Calculated properties

Within DFT-PBE, Pr2Co2Al (space group Immm) is found to have an enthalpy of formation of -0.21 eV per atom. Within DFT-PBE, MgNaKTe$_2$ (space group Pbcm) is found to have an enthalpy of formation of -0.98 eV per atom. MnMoO4 (space group I-4) was studied in r2SCAN+U+rVV10, where its enthalpy of formation equals -1.90 eV per atom. As measured, MnMoO4 (C2/m) has a formation enthalpy of -1192 kJ/mol (298 K). Within DFT (r2SCAN), RuYSr$_2$O$_6$ (space group P2$_1$/c) is found to have an enthalpy of formation of -2.73 eV per atom. Within r2SCAN+U, MnFeF6 (space group P4/mmm) is found to have an enthalpy of formation of -2.66 eV per atom. Within DFT (r2SCAN), SiTeS (space group R$\bar{3}$) is found to have an enthalpy of formation of -0.40 eV per atom. Within DFT-PBE, ZrLi$_2$N$_2$ (space group P$\bar{3}$m1) is found to have an enthalpy of formation of -1.14 eV per atom. Within rev-vdW-DF2, BiTeI (space group P3m1) is found to have an enthalpy of formation of -0.35 eV per atom. In experiments on it, the formation enthalpy is -82.58 kJ/mol (298 K, EMF data of Aliev and Babanly 2008). Tl2GaTa3O10 (space group P1) was studied in DFT (r2SCAN), where its enthalpy of formation equals -2.50 eV per atom. Within DFT (r2SCAN), AlPtHf (space group P6$_3$mc) is found to have an enthalpy of formation of -1.02 eV per atom. CsCoFeO4 (space group I-4) was studied in r2SCAN+U, where its enthalpy of formation equals -1.41 eV per atom. Within DFT (r2SCAN), ordered Cs$_{0.5}$K$_{0.5}$Sn (space group C2/c) is found to have an enthalpy of formation of -0.38 eV per atom. Within vdW-DF3-opt2, Bi2InGaO6 (space group Cm) is found to have an enthalpy of formation of -1.56 eV per atom. Within DFT-PBE, NaTaCl6 (space group R-3) is found to have an enthalpy of formation of -1.51 eV per atom. As measured, NaTaCl6 (phase not stated) has a formation enthalpy of -1288.6 kJ/mol, or -1.6694 eV/atom (single crystal, 298 K). Cr3S4 (space group I41/amd) was studied in DFT (r2SCAN), where its enthalpy of formation equals -1.00 eV per atom. Experiment gives Cr3S4 (brezinaite, C2/m) a formation enthalpy of -599.2 kJ/mol, or -0.8872 eV/atom (298.15 K). V2Be2CN2 (space group R-3m) was studied in r2SCAN+rVV10, where its enthalpy of formation equals -0.95 eV per atom. Rb2PtF4 (space group I4/mmm) was studied in DFT-PBE, where its enthalpy of formation equals -2.10 eV per atom. Within r2SCAN+rVV10, Zn$_2$Mn$_2$As$_2$Te (space group I$\bar{4}$m2) is found to have an enthalpy of formation of -0.38 eV per atom. Co$_4$La$_4$O$_{11}$ (space group Pm) was studied in r2SCAN+U, where its enthalpy of formation equals -2.55 eV per atom. (C$_2$Cl$_6$)(Cl$_2$)$_2$(NH$_3$)$_2$ (space group P$\bar{3}$m1) was studied in r2SCAN+D4, where its enthalpy of formation equals -0.29 eV per atom. NeTl$_2$Ca$_3$O$_4$ (space group R$\bar{3}$m) was studied in r2SCAN+rVV10, where its enthalpy of formation equals -2.17 eV per atom. Within r2SCAN+rVV10, NiAl2S4 (space group P-3m1) is found to have an enthalpy of formation of -1.03 eV per atom. Within r2SCAN+U+rVV10, Mo$_2$Rb$_2$OBr$_6$ (space group I4/mmm) is found to have an enthalpy of formation of -1.27 eV per atom. Na3Co2SiO6 (space group C2/m) was studied in DFT (r2SCAN), where its enthalpy of formation equals -1.87 eV per atom. Within DFT (r2SCAN), WBeN$_2$ (space group P6$_3$mc) is found to have an enthalpy of formation of -0.91 eV per atom. Pd$_3$Te$_4$ (space group R$\bar{3}$m) was studied in vdW-DF-cx, where its enthalpy of formation equals -0.32 eV per atom. Ba$_2$AsCl (space group I4$_1$/amd) was studied in r2SCAN+rVV10, where its enthalpy of formation equals -2.03 eV per atom. Within DFT (r2SCAN), Lu$_2$O$_3$ (space group P$\bar{4}$m2) is found to have an enthalpy of formation of -3.54 eV per atom. In the lab, Lu2O3 (cubic, Ia-3) shows a formation enthalpy of -1878.2 kJ/mol (298 K). TcCrBa$_2$O$_6$ (space group R$\bar{3}$m) was studied in r2SCAN+U, where its enthalpy of formation equals -2.58 eV per atom. PdRb$_2$H$_2$ (space group I4/mmm) was studied in DFT (r2SCAN), where its enthalpy of formation equals -0.29 eV per atom. BaCu2GeS4 (space group I222) was studied in r2SCAN+rVV10, where its enthalpy of formation equals -0.93 eV per atom. Within rev-vdW-DF2, Pd$_2$S$_3$Cl (space group C2/m) is found to have an enthalpy of formation of -0.38 eV per atom.